Formula  Space group  System  Theory  Remark  Result  expt.
rutile SnO₂  -  (100) biaxial strain, ε = +0.75%  GGA-PBEsol  -  volume per atom 12.3 A^3/atom  unstrained SnO2 (P42/mnm): volume 11.92 Å³/atom (diffraction)
L10 IrMn  P4/mmm  +0.75% uniaxial strain along [001]  HSE  -  magnetic moment 0.00 Bohr magnetons per atom  -
Al₂ZnHf  #123  -  r²SCAN  -  length of lattice vector a 4.042 Å; unit-cell parameter c 4.002 Å; volumetric mass density 7.565 g/cm^3; mean nearest-neighbour distance 2.844 Å  -
In₃Ru  #136  (110) biaxial strain, ε = +1%  r²SCAN  without LO-TO splitting  top zone-centre optical mode 249 1/cm  -
Be₂Mg₂SSe₃  #156  -  TM  -  conduction-band effective mass 0.27 m0  -
In2GaPSb2  P3m1  -  HSE  -  calculated band-gap energy 0.00 eV  -
Be₂SiGeP₃Sb  #1  -  SCAN  -  formation energy from the elements -0.24 eV/atom  -
PtNbTa  #69  -  TM  -  density of states N(E) averaged over approximately EF ± 0.2 eV 0.818 states/eV per atom  -
Al₂RhFe  #123  -  GGA-PBEsol  -  volume per atom 12.3 A^3/atom  -
ZnAu₂Mg₃  #123  -  GGA-PBEsol  -  density of states N(E) averaged over approximately EF ± 0.2 eV 0.275 states/eV per atom; C11 78.69 GPa; C12 83.29 GPa; C13 70.08 GPa; C33 89.91 GPa; C44 54.67 GPa  -
CIN  #160  -  HSE06+D3  -  length of lattice vector a 7.070 Å; unit-cell parameter c 5.861 Å; volumetric mass density 3.003 g/cm^3; mean nearest-neighbour distance 1.439 Å; shortest C–neighbor distance in the first coordination shell 1.157 Å; largest C–ligand distance in the first coordination shell 1.157 Å  a = 6.87, c = 6.02 Å (hexagonal)
BeS  #164  (0001) biaxial strain, ε = -2%  r2SCAN+D3(BJ)  -  volume per atom 15.1 A^3/atom  -